strontium metatantalate (SrTa2O6) (P4_2/mnm, #136)
functional: DFT (r2SCAN)
cell volume per atom: 13.3 Å³ per atom
measured: SrTa2O6 (Pnma): volume 13.12 Å³/atom (diffraction)

A15 PtNb3 (Pm-3n, #223), (221) slab
functional: DFT (r2SCAN)
workfunction: 3.95 eV

Ba2SiS3F2 (Pnma, #62)
functional: hybrid DFT (HSE06)
calculated Eg: 4.51 eV

orthorhombic BeSiN2 (Pna21)
functional: DD-RSH-CAM
calculated Eg: 7.51 eV

ScNb3O6 (P6322)
functional: hybrid DFT (HSE06)
calculated Eg^dir: 1.91 eV

Na2Th3Ge3 (P63/mcm), (11-20) surface
functional: r2SCAN+rVV10
workfunction: 2.26 eV

AgYCa2Te4 (I4/mmm, #139)
functional: r2SCAN+rVV10
net magnetization: 0.00 Bohr magnetons per atom

Rb2MgH4 (Pnma)
functional: hybrid DFT (HSE06)
calculated Eg: 4.97 eV

HfAgCsTe3 (Cmcm, #63), Vac_{Ag}⁰
functional: r2SCAN+rVV10
net moment change per monovacancy (ΔM_vac): 0.00 μ_B

HfMnO3 (R-3, #148)
functional: r2SCAN+U
G-modulus: 58 GPa
Young's modulus: 156 GPa

ZnBa2O2Te (P4/mbm, #127), (101) slab
functional: DFT (r2SCAN)
γ_surf: 0.60 J/m2

ScSr2AsO6 (Fm-3m, #225), H_{i}
functional: DFT (r2SCAN)
binding energy of a single interstitial H atom: -2.35 eV
partial atomic volume of a single added H atom: 13.8 Å³
net cell magnetic moment change ΔM for one added H atom: 1 μ_B

Ir3Ni3Ca2Sr (C2/m, #12)
functional: DFT (r2SCAN)
density: 10.07 g/cm3
formation energy with respect to competing phases: 36 meV per atom
E_coh per atom: 4.91 eV atom⁻¹
D(EF): 0.55 per eV per atom

CoLi3N2 (Ibam, #72)
functional: DFT (r2SCAN)
calculated Eg^dir: 0.40 eV

BaSr2La9Cu6N12 (Amm2)
functional: DFT (r2SCAN)
G-modulus: 52 GPa
Young's modulus: 134 GPa

La9C48O8 (R-3m, #166)
functional: r2SCAN+rVV10
Wulff shape elongation: 1
flatness of the Wulff construction: 5.54
Wulff area fraction of the main facet family: 67 %
surface energy weighted by Wulff facet area fractions: 0.90 J/m2
energy of formation for a particle 5 nanometres in size: -0.662 eV atom⁻¹
Wulff shape sphericity Ψ: 0.61

Ac3AsSe3 (R3c, #161)
functional: DFT (r2SCAN)
G-modulus: 33 GPa
Young's modulus: 84 GPa

BaCaAu4O8 (I-4)
functional: hybrid DFT (HSE06)
cell volume per atom: 14.2 Å³ per atom

CsTi3InSn4 (P6/mmm)
functional: r2SCAN+rVV10
remark: the magnetic order is undecided
maximum local moment m_max: 0.61 μ_B
net magnetization: 0.00 T
magnitude of the spin polarization at the Fermi level: 0.00 %
energy change from FM to the most stable non-FM ordering: -2 meV per magnetic atom

GaTi4Se8I (R3m)
functional: r2SCAN+rVV10
remark: the magnetic order is undecided
maximum local moment m_max: 0.52 μ_B
net magnetization: 0.05 T
magnitude of the spin polarization at the Fermi level: 96 %
energy change from FM to the most stable non-FM ordering: 0.0 meV per magnetic atom

Al13Gd9Ca3Si7O44N4 (C2, #5)
functional: DFT (r2SCAN)
density: 5.42 g/cm3
formation energy with respect to competing phases: 38 meV per atom

Ba3NTe (Cmcm, #63), (110) slab
functional: DFT (r2SCAN)
γ_surf: 0.32 J/m2

Mo8Zn7LiO32 (C2, #5)
functional: DFT (r2SCAN)
calculated Eg: 0.00 eV

fluorite-type cobalt disilicide (Fm-3m, #225)
functional: DFT (r2SCAN)
signed spin polarisation of the current (majority +, minority −): 0.00 %
lowest Drude plasma frequency in any crystal direction: 6.54 eV
maximum plasma frequency over all directions: 6.54 eV
ρλ: 9.3 10⁻¹⁶ Ω m²
ρλ figure of merit along the optimum axis: 9.3 10⁻¹⁶ Ω m²
worst-axis ρλ product: 9.3 10⁻¹⁶ Ω m²

W3TlTe3 (P6_3/m, #176)
functional: r2SCAN+rVV10
G-modulus: 26 GPa
Young's modulus: 66 GPa

Hg4EuP12Te (P-6, #174)
functional: r2SCAN+rVV10
G-modulus: 19 GPa
Young's modulus: 49 GPa

SnAgCaKO4 (P2_1/c, #14), (22-1) slab
functional: r2SCAN+rVV10
γ_surf: 0.87 J/m2

ZrGa2Se2S2 (R3m, #160)
functional: DFT (r2SCAN)
cell volume per atom: 24.8 Å³ per atom

Ba3O (C222_1, #20)
functional: DFT (r2SCAN)
cell volume per atom: 39.6 Å³ per atom

Al2BeZn5Cu2Se4S6 (C2, #5), As_{Se}
functional: the study of a defect (r2SCAN, along one configuration coordinate)
Huang-Rhys factor of the defect: 9.9
width of the acceptor-related luminescence band at room temperature: 0.29 eV

CoTaAs (Pnma, #62)
functional: DFT (r2SCAN)
bulk elastic modulus: 227 GPa

AgInC2O6 (P6_3/m, #176)
functional: r2SCAN+rVV10
net magnetization: 0.00 Bohr magnetons per atom